{"compound": "CaZn7Te8O32", "space_group": "C2", "method": "r2SCANh", "calculated band gap [eV]": 2.74}
{"compound": "Hg2Cd3SeS4", "space_group": "I-4m2", "method": "HSE", "calculated band gap [eV]": 1.04}
{"compound": "rhombohedral Ag2MoBr6", "space_group": "R-3", "method": "HSE", "calculated band gap [eV]": 0.00}
{"compound": "γ-diindium triselenide", "space_group": "P6_1", "method": "HSE", "calculated band gap [eV]": 1.96, "measured": "band gap 1.81 eV (γ)"}
{"compound": "Mg2CdZn2Se5", "space_group": "Imm2", "method": "DD-r2SCANH with spin-orbit coupling", "calculated band gap [eV]": 2.98}
{"compound": "orthorhombic Ba2BiInS5", "space_group": "Cmc2_1", "method": "HSE", "calculated band gap [eV]": 2.30, "measured": "band gap 1.55 eV"}
{"compound": "triclinic Y16Al15VO48", "space_group": "P-1", "method": "r2SCAN0", "calculated band gap [eV]": 4.60}
{"compound": "cubic zirconium tungstate", "space_group": "P2_13", "method": "HSE", "calculated band gap [eV]": 5.20, "measured": "band gap 4.0 eV (powder)"}
{"compound": "perovskite DyRhO3", "method": "HSE", "remark": "4f levels left out", "calculated band gap [eV]": 2.65}
{"compound": "triclinic CuC32N8F16", "space_group": "P-1", "method": "r²SCAN", "calculated band gap [eV]": 1.10}
{"compound": "InSnBr3", "space_group": "R3c", "method": "DD-r2SCANH with spin-orbit coupling", "calculated band gap [eV]": 4.15}
{"compound": "orthorhombic ZnBeO2", "space_group": "Pna2_1", "method": "DD-r2SCANH with spin-orbit coupling", "calculated band gap [eV]": 6.19}
{"compound": "CaF2", "space_group": "Pnma", "system": "start: r²SCAN", "method": "GW (G0W0 from r2SCAN)", "calculated band gap [eV]": 12.19, "measured": "CaF2 (Fm-3m): band gap 11.92 eV"}
{"compound": "monoclinic NaSn(HPO4)F", "space_group": "P2_1/c", "method": "HSE", "calculated band gap [eV]": 4.50}
{"compound": "triclinic BGGSe", "space_group": "P1", "method": "G0W0 with spin-orbit coupling", "calculated band gap [eV]": 3.11, "measured": "BaGa2GeSe6 (alloy, R3): band gap 2.22 eV"}
{"compound": "monoclinic Ba3Ag2S4", "space_group": "C2/c", "method": "HSE", "calculated band gap [eV]": 2.93}